Formula; Symmetry; lab value; Functional; Volume [Å³ per atom]
Sc2Ga3; Fdd2, orthorhombic; -; r2SCAN; 18.3
SrTeSe2; Pm, monoclinic; -; r²SCAN+rVV10; 30.4
Ta4AuGaC2; P-6m2, hexagonal; -; r2SCAN; 14.5
Zr2Se; P4/nmm, tetragonal; Zr2Se (Pnnm): volume = 19.98 Å³/atom (diffraction); r2SCAN; 21.6
RbTlHgBr4; P21/m; -; r²SCAN+rVV10; 34.8
Cs3KNa2As2; P3m1, trigonal; -; r²SCAN+rVV10; 37.4
FrKF4; C2/c; -; r2SCAN; 26.1
BaFe2IrO6(O2); C2/m, monoclinic; -; r²SCAN+U; 13.0
SrNiSb; P63/mmc; -; r²SCAN+rVV10; 24.9
RhIrPd; P-3m1; -; r2SCAN; 14.3
RbPm(SeO4)2; P-3; -; r2SCAN; 18.6
triple perovskite LiBa3Os2O9; -; volume = 13.75 Å³/atom (diffraction); r2SCAN; 13.7
Na4DyPu3S8; R-3m, rhombohedral; -; r2SCAN; 23.5
Sc2Pt2Ga; C2/c, monoclinic; -; r2SCAN; 18.0
V4InAlN2; P-6m2, hexagonal; -; r2SCAN; 12.5
Na2MnCr2Se6; C2/m, monoclinic; -; r2SCAN; 22.2
Co3O5F; P2/m, monoclinic; -; r²SCAN+U; 8.8
Cr5CoRh6; Immm, orthorhombic; -; r2SCAN; 13.3
SrMg3; R-3m; -; r2SCAN; 29.6
Pd2IrSe2; Ibam, orthorhombic; -; r2SCAN; 17.2
FePd5Pt6; Cmmm, orthorhombic; -; r2SCAN; 14.9
Sr2Pd6As5; I4/mmm, tetragonal; -; r2SCAN; 19.1
SrMg11Ag; C2/m, monoclinic; -; r2SCAN; 23.9
Sr3Ir7Ga2; R-3m; -; r2SCAN; 18.3